First-principles data

* Ag2S2Sr in No. 139: HSE06 atomic volume 21.5 A^3/atom
* ordered Mg0.5Hg0.5Se in No. 122, uniaxial strain ε = +1% along [001]: TM atomic volume 27.5 A^3/atom
* Cu2O in Pn-3m, +0.75% uniaxial strain along [111]: r²SCAN atomic volume 12.8 A^3/atom; vs lab value: unstrained Cu2O (Pn-3m): volume 12.97 Å³/atom (diffraction)
* Al7Sb in No. 187: MACE-MPA-0 (machine-learned potential) atomic volume 18.2 A^3/atom
* zinc-blende MgSe in No. 216, biaxially strained by -1.5% in the (110) plane: PBEsol atomic volume 25.8 A^3/atom
* AgCsO2 in No. 47: N12 atomic volume 19.7 A^3/atom
* Br2O2Sr2Zn in No. 12: LDA atomic volume 20.4 A^3/atom
* LiLuNiSn in No. 216: SevenNet-l3i5 (machine-learned potential) atomic volume 16.8 A^3/atom
* Au2InSbSn2 in No. 115: r²SCAN atomic volume 25.3 A^3/atom
* IrNb6Ni in No. 200: r²SCAN atomic volume 16.7 A^3/atom
* GeSi5 in No. 119: r²SCAN atomic volume 20.5 A^3/atom
* Zr6Al2GaC3 in C2/m, -3% biaxial strain in the (001) plane: r2SCAN+SOC atomic volume 16.5 A^3/atom
* AlAuMo in No. 107: rSCAN atomic volume 15.8 A^3/atom
* Cs3NbO4 in No. 44: r²SCAN atomic volume 26.2 A^3/atom
* Lu2PdAg in P4/mmm: r²SCAN atomic volume 21.1 A^3/atom
* AsPSiZn in No. 24: r²SCAN atomic volume 20.1 A^3/atom
* BiPTe2Br2 in Pm: HSE06+D3(BJ) atomic volume 29.6 A^3/atom
* SSeTe2Zn4 in No. 8, uniaxial strain ε = +3% along [010]: LDA atomic volume 24.0 A^3/atom
* LuP2Ti2Zr in No. 107, biaxially strained by -1.5% in the (001) plane: HSE06 atomic volume 16.6 A^3/atom
* BaGaKO3 in No. 12: r²SCAN atomic volume 18.8 A^3/atom
* SnGe2C in R3m: HSEsol atomic volume 18.8 A^3/atom
* CuH3Sr in No. 36, external pressure of 5 GPa: PBEsol atomic volume 10.8 A^3/atom
* LiPSr in No. 129: r2SCAN+SOC atomic volume 21.8 A^3/atom
* Ta3Be2 in P4/mbm: PBEsol atomic volume 13.8 A^3/atom
* AgInSe2 in No. 166: HSE06 atomic volume 22.7 A^3/atom; vs lab value: AgInSe2 (I-42d): volume 27.00 Å³/atom (diffraction)
* Ge3Se3SnTe in No. 6: r2SCAN+rVV10 atomic volume 26.0 A^3/atom
* LiAlSe2 in I4/mcm: PBEsol atomic volume 20.5 A^3/atom
* AlIn2MgSr2 in No. 8: PBEsol atomic volume 28.0 A^3/atom
* Na2Rb2SeTe in No. 99: r2SCAN+SOC atomic volume 34.3 A^3/atom
* NaBiS2 in Pm: r2SCAN+rVV10 atomic volume 23.6 A^3/atom
* Au5W in No. 155: PBEsol atomic volume 16.7 A^3/atom
* AlGaInSb4Y in No. 6: r²SCAN atomic volume 33.7 A^3/atom